Benchmark for abhurite (Sn21O6(OH)14Cl16)

Density. Calculations give 4.34 g/cm³ with r²SCAN. Measurements give 4.42 g/cm³.

Volume. Calculations give 18.28 Å³/atom with r²SCAN. Experiment gives 17.97 Å³/atom (diffraction).